First-principles data

We ran EAM (force field) on CsCl-type nickel monoaluminide (+3.6% uniaxial strain along [001], other dimensions held) (remark: without LO-TO splitting) and found that its highest-frequency Γ mode without LO–TO splitting is 312 cm⁻¹.
When ordered Si0.5Ge2.5P4 [Pm] is calculated with PET-OMat-S (machine-learned potential) (remark: without LO-TO splitting), the highest-frequency Γ mode without LO–TO splitting is 486 cm⁻¹.
We ran EAM (force field) on AgCuAl [P3m1] (at 3 GPa) (remark: without LO-TO splitting) and found that its highest-frequency Γ mode without LO–TO splitting is 273 cm⁻¹.
When W3Nb3PtAg [Pmmm] is calculated with PET-MAD-S 1.6 (machine-learned potential) (remark: without LO-TO splitting), the highest-frequency Γ mode without LO–TO splitting is 231 cm⁻¹.
When wurtzite AlN [P63mc] (+1% uniaxial strain along [0001]) is calculated with PBE (remark: without LO-TO splitting), the highest-frequency Γ mode without LO–TO splitting is 700 cm⁻¹. As measured, AlN (F-43m) has a highest zone-centre phonon of 646 cm⁻¹ (film, infrared spectroscopic ellipsometry).
When Fe3Pt3PdNi5 [Pm] is calculated with EAM (force field) (remark: without LO-TO splitting), the highest-frequency Γ mode without LO–TO splitting is 269 cm⁻¹.
When ordered Hg0.5Zn0.5S [P3m1] (-3.6% biaxial strain in the (0001) plane) is calculated with Stillinger-Weber (force field) (remark: without LO-TO splitting), the highest-frequency Γ mode without LO–TO splitting is 458 cm⁻¹.
When CoSbS2Te2 [P-6m2] is calculated with PET-OMat-S (machine-learned potential) (remark: without LO-TO splitting), the highest-frequency Γ mode without LO–TO splitting is 381 cm⁻¹.
We ran PBE on MnSi2 (manganese disilicide) [I4/mcm] (remark: without LO-TO splitting) and found that its highest-frequency Γ mode without LO–TO splitting is 410 cm⁻¹.
We ran PBEsol on Cd2PI [R3m] (+0.75% biaxial strain in the (0001) plane) (remark: without LO-TO splitting) and found that its highest-frequency Γ mode without LO–TO splitting is 302 cm⁻¹.
We ran PBEsol on ordered In0.5Al0.5Sb [P-4m2] (-1% uniaxial strain along [100]) (remark: without LO-TO splitting) and found that its highest-frequency Γ mode without LO–TO splitting is 310 cm⁻¹.
When ScPb2SbO6 [P4/mmm] is calculated with r2SCAN+rVV10 (remark: without LO-TO splitting), the highest-frequency Γ mode without LO–TO splitting is 802 cm⁻¹.